First-principles data

formula	symmetry	case	theory	remark	result	experimental value
Zr3SSe3Te2	P3m1	under biaxial strain of +2.4% in the (0001) plane	DFT-LDA	-	mean density of states in a window of roughly ±0.2 eV centred on EF 0.209 states/eV per atom	-
SrLiSb	P6_3/mmc	-	r²SCAN	-	incompressibility 36 GPa	-
ordered Sc4CNSe1.5S0.5	C2/m	under biaxial strain of -4.5% in the (001) plane	r²SCAN	-	atomic volume 14.6 Å³/atom	-
Cd4Hg2SeTe5	Cm	-	r²SCAN	-	unit cell dimension a 17.02 Å; b 4.595 Å; unit-cell edge length c 10.95 Å; crystallographic density Dx 6.317 g/cm3; mean distance to the closest neighbouring atom 2.785 Å; lattice parameter β (conventional cell) 105.6 °	-
ordered Mg0.75Zn0.25Ge0.5Si0.5O3	P1	-	AM05	doubtful: it includes the strain energy of another functional's geometry	formation energy per atom -2.30 eV/atom	-
Sc5Zn4Al	P4/mmm	-	HSE	-	frequency of the lowest Γ-point optical mode (negative values denote imaginary frequencies) 76.92 1/cm	-
Cu2SiSe3	Cm	Cm configuration	PET-OMat-S (machine-learned potential)	-	polycrystalline transverse sound velocity 1.754 km s⁻¹; Debye temperature from elastic constants 211.6 K	-
Rb2CoF4	I4/mmm	spins alternating (110) planes	GGA-PBEsol	-	maximum local spin moment 2.529 Bohr magnetons; ΔE vs. the FM-initialized calculation -12.94 meV per Co atom	-
Ta3N5	Cmcm	-1.5% uniaxial strain along [100]	r²SCAN	-	atomic volume 12.8 Å³/atom	unstrained Ta3N5 (Cmcm): volume 12.73 Å³/atom (diffraction)
Ni3Sb2	Ibam	on the lattice of Pd3Sb2	r²SCAN	-	mean density of states in a window of roughly ±0.2 eV centred on EF 0.538 states/eV per atom	-
ordered CoCl0.5I2.5	Amm2	-	r2SCAN+rVV10	-	crystallographic density Dx 5.277 g/cm3; mean distance to the closest neighbouring atom 2.475 Å; unit cell dimension a 6.241 Å; b 11.83 Å; unit-cell edge length c 6.717 Å; first-shell ⟨d⟩ at the Co site 2.282 Å	-
Al3Cu3SeS5	P31m	-	GGA-PBEsol	-	directionally averaged hole effective mass (harmonic mean) 1.126 m_e	-
RbCeTe2	R-3m	-	r²SCAN	-	formation energy per atom -1.63 eV/atom	-
Pd4Ge	P4/nbm	-	r2SCAN+SOC	doubtful	mean density of states in a window of roughly ±0.2 eV centred on EF 0.438 states/eV per atom	-
Co3Ni2	P4/mmm	-	HSE03	-	mean density of states in a window of roughly ±0.2 eV centred on EF 0.452 states/eV per atom; spin polarization near the Fermi level -52.93 %; maximum local spin moment 2.115 Bohr magnetons	-
ordered Be2MgSe0.5Te2.5	Cm	at 3 GPa	r²SCAN	-	atomic volume 23.8 Å³/atom	-
WCoGe	Pnma	-	r²SCAN	-	mean density of states in a window of roughly ±0.4 eV centred on EF 0.643 states/eV per atom	-
HfVSn3S10	P3m1	-	HLE17	-	maximum local spin moment 2.046 Bohr magnetons	-
VMn2Si	P4/mmm	under biaxial strain of -1.5% in the (001) plane	PBEsol+SOC	-	mean density of states in a window of roughly ±0.2 eV centred on EF 0.863 states/eV per atom; maximum local spin moment 0.446 Bohr magnetons; maximum absolute m_orb over all atomic sites 0.008 Bohr magnetons	-
Cs2HfBr5I	I4mm	under biaxial strain of -1% in the (110) plane	HSE	-	computed Eg (direct) 3.857 eV; directionally averaged hole effective mass (harmonic mean) 0.992 m_e; energy difference ΔE with respect to the unstrained lattice 0.419 meV atom⁻¹; half-trace of the in-plane stress tensor (compression negative) -0.145 GPa	-
Hf3PbO	Cmcm	under biaxial strain of -1% in the (010) plane	GGA-PBEsol	-	mean density of states in a window of roughly ±0.2 eV centred on EF 0.545 states/eV per atom; half-trace of the in-plane stress tensor (compression negative) -1.270 GPa	-
C22H24S2	P-1	-	r2SCAN+D3(BJ)	-	CBM effective mass 3.67 m_e	-
Zn7S5SeTe	R3m	-	AM05	doubtful: it includes the strain energy of another functional's geometry	formation energy per atom -0.61 eV/atom	-
Pb2Cd3SnS6	P3m1	-	optB88-vdW	-	computed band gap Eg 0.34 eV	-